Calculated properties

Ca₂O₄Sn (Pbam, no. 55), vanadium dopant on a Sn site, 1 out of 4 by DFT (PBEsol) → substitution energy E_sub -1.62 eV
Te₂VZr₆ (P6̄2m, no. 189) by rev-vdW-DF2 → electronic density of states near the Fermi level (within about 0.4 eV) 0.914 states/eV per atom
PbSnSSe (Pm) by rVV10 → B_0 32 GPa
rhombohedral perovskite AlBiO₃, vanadium dopant on an Al site, doped with 7.14% vanadium by B3PW91 (remark: doubtful) → calculated widest band gap in the vicinity of the Fermi level 3.182 eV
HfPd₆Zn₅ (Cmmm, no. 65) by DFT (PBEsol) → elastic-constant Debye temperature T_D 319.6 K
triclinic CuO₄W(110) slab, film 3.4 angstroms in thickness by HISS (remark: not the ground state; doubtful: this k-mesh is coarse for a metal) → E_vac − E_VBM 9.26 eV
CuInPd₂ (P3m1, no. 156) by PET-MAD-S 1.6 (machine-learned potential) → lowest Γ-point phonon frequency excluding acoustic modes (imaginary reported as negative) 68.72 cm-1
CdO₆TeTi (P312, no. 149), neutral Cuᵢ, 27-atom supercell, elemental reference states by r2SCAN+rVV10 → defect formation energy 1.74 eV
CoGa₄Sc₅ (P4/mmm, no. 123) by PBEsol+DMFT → calculated E_gap 0.00 eV
ordered FePd₂Se₀.₅S₁.₅ (Cm, no. 8) by PET-OMat-S (machine-learned potential) → B_0 115 GPa
S₂Sc₆Se₃Si(010) slab (C2/m, no. 12), film 5.6 angstroms in thickness by HSEsol (remark: doubtful: it includes the strain energy of another functional's geometry) → γ_surf 1.09 J/m2
ordered Zr₀.₅Ti₀.₅O₂ (C2/m, no. 12) by SevenNet-l3i5+D3(BJ) (machine-learned potential) → formation energy -3.16 eV per atom [measured: ZrTiO4 (alloy, Pbcn): formation enthalpy = -2024 kJ/mol, or -3.496 eV/atom (298.15 K, oxide-melt solution calorimetry)]
CsCr5S8 (C2/m), neutral He interstitial, 28-atom cell by DFT (r2SCAN) (remark: not the ground state) → net spin magnetisation per cell 30 μB, largest atomic spin magnetic moment 2.932 μB
ZrWTi3C5 (R3m), Nb substituting for Zr, 1 in 4 by r2SCAN+rVV10 → electronic density of states near the Fermi level (within about 0.4 eV) 0.259 states/eV per atom
HfPtSc (Pnma, no. 62), neutral v_Pt, 24-atom supercell, elemental reference states by DFT (r2SCAN) → defect formation energy 4.60 eV
N₅NbTa₂V₂ (P3m1, no. 156) by BEEF-vdW → electronic density of states near the Fermi level (within about 0.4 eV) 0.157 states/eV per atom
O₅SrTi₂ (C2, no. 5) by B3LYP → calculated widest band gap in the vicinity of the Fermi level 3.977 eV, calculated E_gap (HOMO-LUMO) 3.977 eV
Ga₂PdY₂(010) slab (C2/m, no. 12), film 8.6 angstroms in thickness by DFT (PBEsol) → work function Φ 3.66 eV
ordered Mg₀.₅Hg₀.₅S (Pmn2₁, no. 31) by DFT (r2SCAN) → conduction-band effective mass 0.20 m₀
NiAgSe3, (010) film, about 12 Å thick (on the ordered crystal's own axes) by DFT (LDA) → electronic density of states near the Fermi level (within about 0.2 eV) 0.663 states/eV per atom
GaPt₄Si (P4/mmm, no. 123), Ge_Ga, 1 out of 4 by DFT (r2SCAN) → substitution energy E_sub 0.63 eV
AlAu₂Sr₂(100) slab (Fdd2, no. 43), film 8.1 angstroms in thickness by DFT (r2SCAN) → work function Φ 2.88 eV
C₂Sc₃ (P3̄m1, no. 164), neutral v_C, in the carbon-rich limit, using a cell of 35 atoms by DFT (LDA) (remark: doubtful: it includes the strain energy of another functional's geometry) → defect formation energy 1.02 eV
Ca₄O₅Zn(100) slab (I4, no. 79), film 11.0 angstroms in thickness by SevenNet-l3i5+D3(BJ) (machine-learned potential) → γ_surf 1.22 J/m2
CuGeZr (Pnma, no. 62) by DFT (PBEsol) → electronic density of states near the Fermi level (within about 0.4 eV) 0.442 states/eV per atom
L21 Cu₂GdIn(110) slab, film 9.3 angstroms in thickness by DFT (LDA) → magnetization M 1.78 μB/atom
O₃SnSr (R3̄c, no. 167) by evGW0@r2SCAN → calculated widest band gap in the vicinity of the Fermi level 3.941 eV, calculated E_gap (HOMO-LUMO) 3.941 eV [measured: O3SnSr (Pnma): band gap = 3.9 eV (powder, 295 K, UV-Vis-NIR reflectance)]
Hf3Zr3FeBi2 (P31m), Ti substituting for Zr, 1 in 9 by DFT (r2SCAN) → electronic density of states near the Fermi level (within about 0.4 eV) 0.757 states/eV per atom
CoMn₇ (Fm3̄m, no. 225) by PBEsol+DMFT → largest paramagnetic-state d-shell local moment at long times 0.636 μB, largest instantaneous d-shell magnetic moment 2.105 μB
ordered Zr₀.₇₅Ti₀.₂₅CoGe (Cm, no. 8) by PET-OMat-S (machine-learned potential) → formation energy -0.62 eV per atom
AlOs(110) slab (Pm3̄m, no. 221), film 6.4 angstroms in thickness by optB88-vdW → γ_surf 2.51 J/m2
CuFeO₃(0001) slab (R3̄, no. 148), film 4.5 angstroms in thickness by PBEsol+SOC (remark: not the ground state) → magnetization M 0.59 μB/atom